EuH2 (space group Pnma) by PBEsol -> max. atomic spin moment ms 6.580 Bohr magnetons
FeInB₂O₆ (space group No. 148) by PBEsol (remark: not the ground state) -> max. atomic spin moment ms 3.975 Bohr magnetons
MoGaO4 (space group I41md), (110) surface, 4.6 Å film by HSE03 -> max. atomic spin moment ms 0.531 Bohr magnetons
PrZnSbO (space group P4/nmm) by HSE06 -> max. atomic spin moment ms 1.888 Bohr magnetons
MnPbIn₂Cl₆ (space group No. 148) by TPSS -> max. atomic spin moment ms 4.458 Bohr magnetons
Ca₂BaAs₂O₈ (space group No. 148), neutral vacancy on the As sublattice, cell size N_atoms = 26 by r2SCAN (remark: doubtful: the cell, or its vacuum, may be too small for this result) -> max. atomic spin moment ms 0.557 Bohr magnetons
calcium hexafluorozirconate (space group No. 67), neutral Ca-on-Zr antisite, cell size N_atoms = 32 by PBEsol (remark: doubtful: the cell's symmetry or starting geometry may have kept it from a lower structure) -> max. atomic spin moment ms 0.251 Bohr magnetons
Ni₂Pt₄Fe₃(100) (space group No. 12), 11.8 Å thick layer by HSE06 (remark: doubtful: the result may have an error that comes from the set-up or the analysis) -> max. atomic spin moment ms 3.653 Bohr magnetons
Co2P2O7 (space group P21/c) by r2SCAN+rVV10 (remark: not the ground state) -> max. atomic spin moment ms 2.655 Bohr magnetons
YMn3Al4O12 (space group Im-3) by r2SCAN (remark: not the ground state) -> max. atomic spin moment ms 3.477 Bohr magnetons, Poisson's ratio (Hill) 0.237, longitudinal acoustic velocity (polycrystalline average) 9.274 km s⁻¹, transverse acoustic velocity vT in polycrystalline form 5.444 km s⁻¹, Debye temperature from elastic wave velocities 857.4 K
nickel tetrafluoride (space group No. 2) by r2SCAN -> max. atomic spin moment ms 1.750 Bohr magnetons
AlIn₃N₄ (space group No. 31), neutral vacancy on the In sublattice (site 2 of 3), cell size N_atoms = 32 by r2SCAN (remark: doubtful) -> max. atomic spin moment ms 0.661 Bohr magnetons
InGd₃O₆ (space group No. 36), Sn-for-In substitution, site fraction 1/4 by PBEsol -> max. atomic spin moment ms 6.868 Bohr magnetons
chromium antimony trisulfide(001) (space group No. 62), 12.5 Å thick layer by mBEEF -> max. atomic spin moment ms 3.124 Bohr magnetons
strontium aluminum niobate (space group No. 225), Zn-for-Al substitution, site fraction 1/4 by PBEsol -> max. atomic spin moment ms 0.170 Bohr magnetons
Gd2Te3 (space group Pnma) by TASK -> max. atomic spin moment ms 6.798 Bohr magnetons
RbGeSbBr₆ (space group No. 149), neutral Li at an interstitial site, cell size N_atoms = 27 by r2SCAN+D3(BJ)-ATM (remark: doubtful: the cell's symmetry or starting geometry may have kept it from a lower structure) -> max. atomic spin moment ms 0.459 Bohr magnetons
MnCs₂Br₆ (space group No. 225) by EV93 -> max. atomic spin moment ms 3.133 Bohr magnetons
barium aluminum tantalate (space group No. 225), Ir-for-Ta substitution, site fraction 1/4 by r2SCAN (remark: doubtful: differences from other cells or methods may come from unequal k-meshes, smearings or other settings) -> max. atomic spin moment ms 0.893 Bohr magnetons
NbEuNaKO₅ (space group No. 129) by HSEsol -> max. atomic spin moment ms 6.004 Bohr magnetons
Bi₂MgTe₄, Zr-for-Bi substitution in a sheet, site fraction 1/8 by r2SCAN -> max. atomic spin moment ms 0.434 Bohr magnetons
nickel selenite (space group No. 62) by PBEsol (remark: not the ground state) -> max. atomic spin moment ms 1.580 Bohr magnetons; vs observed: ordered moment 2.11 μB (for Ni, 2.3 K, neutron powder diffraction)
Na5Co2S4Br (space group I4mm) by r2SCAN -> max. atomic spin moment ms 2.314 Bohr magnetons
VZrO₄ (space group No. 12) by r2SCAN+rVV10 -> max. atomic spin moment ms 0.782 Bohr magnetons
copper germanate, sheet by GAM -> max. atomic spin moment ms 0.552 Bohr magnetons
hexagonal lithium peroxide (space group No. 194), Cr-for-Li substitution (site 1 of 2), site fraction 1/36 by r2SCAN -> max. atomic spin moment ms 2.072 Bohr magnetons
NiCoLa₂O₆ (space group No. 148) by r2SCAN -> max. atomic spin moment ms 1.470 Bohr magnetons
Cr₂FeSe₄(010) (space group No. 12), 3.6 Å thick layer by HSE06 -> max. atomic spin moment ms 3.519 Bohr magnetons
AuMnO₃(100) (space group No. 11), 17.8 Å thick layer by PBEsol (remark: not the ground state) -> max. atomic spin moment ms 3.171 Bohr magnetons
CrSiTe3 (space group R-3), sheet, 2 layers by LDA -> max. atomic spin moment ms 2.850 Bohr magnetons
nickel diselenite (space group No. 15) by BEEF-vdW -> max. atomic spin moment ms 1.588 Bohr magnetons
InNiO3 (space group R3c) by SCAN -> max. atomic spin moment ms 1.052 Bohr magnetons